When a Ti4WC4N(31-2) slab [C2/m, monoclinic] is calculated with r²SCAN, the surface energy σ is 1.59 J/m^2. When a Mo2PdB2(001) slab [Pmmn, orthorhombic] is calculated with r²SCAN, the work function Φ is 4.75 eV. We ran r²SCAN on TaNb2SnC2 [P-6m2, hexagonal] (spin-restricted) and found that its density ρ is 9.93 g/cm3, its cohesive energy is 7.01 eV per atom and its DOS at EF is 0.527 per eV per atom. When Sr3PtHf2O9 [P2_1/c, monoclinic] is calculated with HSE, the calculated band-gap energy is 4.27 eV. We ran r²SCAN on Ga2Si2O7 [C2/m] and found that its E_form is -2.54 eV per atom. When Cu2SiS3 [Cmc2_1, orthorhombic] is calculated with HSE, the calculated band-gap energy is 2.38 eV. Measurements on Cu2SiS3 (phase not stated) find a band gap of 2.56 eV. When Cs18Br19 [P-1] is calculated with HSE, the calculated band-gap energy is 2.75 eV. When InGa14SnO24 [P1] is calculated with r2SCANh, the density ρ is 6.05 g/cm3 and the ΔE vs. competing phases is 44 meV/atom. We ran HSEsol on LaAg16Ga8Al7Se32 [P-4, tetragonal] and found that its density ρ is 5.44 g/cm3 and its ΔE vs. competing phases is 27 meV/atom. We ran GGA-PBEsol on KY4Th3As6Te2 [R-3m, rhombohedral] and found that its G is 38 GPa and its Young's modulus is 95 GPa. We ran revTPSS on Pt4PbSb3 [P63/mmc] and found that its calculated band-gap energy is 0.00 eV. We ran r2SCAN+U on CdVO3 [P2_1/c, monoclinic] and found that its maximum local magnetic moment is 0.85 μB, its magnetization is 0.22 T and its magnetic energy difference ΔE = E_other − EFM (lowest-energy other order) is 18.3 meV per magnetic atom. In the lab, CdVO3 (Pnma) shows a net moment of 0.2 μB/atom (roughly, at 2 K, by SQUID magnetometry, on a polycrystal). We ran GGA-PBEsol on MoBe2 [Fd-3m, cubic] and found that its density ρ is 6.18 g/cm3, its ΔE vs. competing phases is -102 meV/atom and its DOS at EF is 0.18 per eV per atom. As measured, MoBe2 (P63/mmc) has a density of 6.058 g/cm³ (X-ray density). When Ce2Ni4Al3 [Cmce, orthorhombic] is calculated with r²SCAN, the G is 39 GPa and the Young's modulus is 106 GPa. When TaPd3H [I4mm] is calculated with r²SCAN (remark: the magnetic order is undecided), the net magnetic moment μ is 0.08 Bohr magnetons per atom. We ran r²SCAN on Sr2AuO3 [C2/m, monoclinic] and found that its density ρ is 7.17 g/cm3, its ΔE vs. competing phases is 65 meV/atom and its cohesive energy is 4.69 eV per atom. When a substitutional P impurity at the S site in Li4MgZn2S5 [P-4m2, tetragonal] is calculated with the study of a defect (r2SCAN, along one configuration coordinate), the total Huang-Rhys (HR) factor of the defect centre is 15.0. We ran r²SCAN on the (100) surface of CuMgZnAlS4 [I-4] and found that its surface energy σ is 0.92 J/m^2. We ran r²SCAN on Ag2AuAl [F-43m, cubic] and found that its compression modulus is 124 GPa. When the (100) surface of Chevrel-phase MgMo3Se4 [P-1] is calculated with r²SCAN, the surface energy σ is 0.47 J/m^2. When BiIn2O3F3 [P-1, triclinic] is calculated with r²SCAN, the mean atomic volume is 13.6 A^3/atom. When Zr3Al [I4/mmm, tetragonal] is calculated with r²SCAN, the mean formation energy of a set of vacancies is 2.03 eV. When NiAg2Sn3 [P63/mmc] is calculated with r2SCAN+rVV10, the E_form is -0.02 eV per atom. When Ba4MnO6 [I4/mmm, tetragonal] is calculated with r²SCAN, the mean atomic volume is 17.0 A^3/atom. We ran r²SCAN on Mn3Ru5OsSn3 [P3m1, trigonal] and found that its net magnetic moment μ is 0.00 Bohr magnetons per atom. When the H interstitial in NaGa5O8 [P4_332, cubic] is calculated with the study of a defect (r2SCAN, against HSE06's band edges), the defect formation energy (DFE) with EF at the center of the band gap, under defect-favoring growth conditions is 0.33 eV. When NaY2PS2 [P-3m1, trigonal] is calculated with r²SCAN, the mean atomic volume is 22.8 A^3/atom. When Ag4Si5O12 [I-4, tetragonal] is calculated with HSE, the calculated band-gap energy is 4.34 eV. We ran r²SCAN on SiC [Pnnm, orthorhombic] and found that its net magnetic moment μ is 0.00 Bohr magnetons per atom. When Pd2AuAl [P4/nmm] is calculated with r²SCAN, the compression modulus is 165 GPa. When Sr2P2S6 [P2_1/c, monoclinic] is calculated with r2SCAN+rVV10, the E_form is -1.34 eV per atom. We ran r²SCAN on Ni2CuAl [Pmma, orthorhombic] and found that its density ρ is 7.69 g/cm3, its ΔE vs. competing phases is 2 meV/atom, its cohesive energy is 4.58 eV per atom and its DOS at EF is 0.23 per eV per atom.